MACE-MPA-0+D3(BJ) (machine-learned potential) gives sodium metaantimonate in R3c, no. 161 a volume of 11.6 Å³ per atom. In experiments on NaSbO3 (R-3), the volume is 12.92 Å³/atom (diffraction).

DFT-LDA predicts that WC in R3m (-3.6% biaxial strain in the (0001) plane, other dimensions held) has a density of states within about 0.2 eV of the Fermi level of 0.365 states/eV per atom, a mean Fermi velocity of 4.863 10⁵ m/s, an energy relative to the unstrained cell of 82.81 meV/atom and a mean in-plane stress, positive in tension of -40.09 GPa.

r2SCAN meta-GGA gives SrZn<sub>2</sub>Sb<sub>2</sub> in P-3m1, no. 164 (keeping the CaZn<sub>2</sub>Sb<sub>2</sub> lattice) (remark: doubtful) a density of states within about 0.2 eV of the Fermi level of 0.017 states/eV per atom.

DFT (PBE) gives beta-trisilicon tetranitride in P6<sub>3</sub>/m, no. 176 (-2% biaxial strain parallel to (10-10)) an electron effective mass of 0.69 electron masses. Experiment gives Si3N4 (amorphous) an electron mass of 0.5 m_e (film, approximate value).

GW (G0W0@PBEsol) predicts that Al<sub>2</sub>B<sub>2</sub>N<sub>3</sub>P in Pmm2, no. 25 has a calculated band gap of 2.05 eV.

PET-OMAD-S (machine-learned potential) predicts that Li<sub>2</sub>BiSbS<sub>4</sub> in Pmma, no. 51 (at 1.5 GPa) has a volume of 19.8 Å³ per atom.

EAM (force field) predicts that Au3Fe in C2/m has a volume of 15.5 Å³ per atom.

Stillinger-Weber (force field) predicts that Hg<sub>2</sub>ZnS<sub>3</sub> in P3m1, no. 156 has a volume of 23.2 Å³ per atom.

MACE-MPA-0 (machine-learned potential) predicts that InLiMoO4 in Cm has a lowest optical phonon at the zone centre (negative if imaginary) of -53.15 cm⁻¹.

MACE-MPA-0 (machine-learned potential) predicts that SrPbSe<sub>2</sub> in R-3m, no. 166 has a lowest optical phonon at the zone centre (negative if imaginary) of 46.18 cm⁻¹.

DFT (PBEsol) gives RbAlPBr in Cc, no. 9 (+0.5% biaxial strain parallel to (100)) a calculated smallest direct gap of 1.943 eV.

HSE06@PBE predicts that SnSi<sub>4</sub>Ge<sub>5</sub> in I-4, no. 82 (-1% axial strain in the [100] direction) has a calculated band gap of 0.93 eV.

DFT (PBEsol) gives RuNiCu in I4mm (on the lattice of CoNiCu) a density of states within about 0.2 eV of the Fermi level of 1.069 states/eV per atom, a mean Fermi velocity of 3.243 10⁵ m/s, a Drude plasma energy (mean over directions) of 6.116 eV, a Drude plasma energy (in the basal plane) of 6.545 eV, a Drude plasma energy (along c) of 5.151 eV and a resistivity times mean free path, ρλ (mean over directions) of 5.510 10⁻¹⁶ Ω m².

DFT (PBEsol) gives Ga<sub>3</sub>AlO<sub>6</sub> in Cm, no. 8 (+1% axial strain in the [010] direction) a longest distance from Al to its first shell of neighbours of 1.810 Å and a mean transverse strain of -0.279 %.

DFT (PBE) gives rhombohedral bismuth iron oxide in R3c, no. 161 (-1.5% biaxial strain parallel to (0001)) (remark: not the ground state) a volume of 12.2 Å³ per atom. Experiment gives unstrained BiFeO3 (R3c) a volume of 12.46 Å³/atom (298 K, diffraction).

DFT (PBE) gives Tm<sub>3</sub>Ni<sub>2</sub>Zn in Fd-3m, no. 227 a formation energy of -0.33 eV per atom.